First-principles data

GW (G0W0@PBE) predicts that InGa2AlP4 (Pm) (+1.5% equibiaxial strain in (010), other strain components zero) has a calculated band gap E_g of 1.62 eV. HSE06@PBE predicts that GeSiO4 (Cmmm) (biaxial ε_∥ = +2%, (001) plane) has a calculated band gap E_g of 4.78 eV. PBE predicts that CaCu5-type LaCo5 (P6/mmm) (+2% biaxial strain in the (0001) plane, other dimensions held) has a calculated band gap E_g of 0.00 eV. AM05 predicts that HfZrO4 (Pc) (+1% uniaxial strain along [010]) has a calculated band gap E_g of 3.90 eV. PBE gives MgZn3O4 (R3m) a calculated band gap E_g of 1.19 eV. As measured, MgZn3O4 (alloy, P63mc) has a band gap of 3.83 eV (film, optical absorption). LDA gives PtCo5Pd2 (P3m1) a calculated band gap E_g of 0.00 eV. PBE gives CuPt-type InAlP2 a calculated band gap E_g of 1.40 eV. As measured, Al0.5In0.5P (alloy, F-43m) has a smallest direct gap of 2.61 eV (film, 6e+17 carriers per cm³, p-type cladding layer in laser structure, photoreflectance). PBEsol gives half-Heusler NiMnSb (F-43m) (+1.2% strain applied along the [001] axis) a calculated band gap E_g of 0.00 eV. Measurements on unstrained NiMnSb (C1_b half-Heusler, F-43m) find a band gap of 0 eV (metallic, no gap).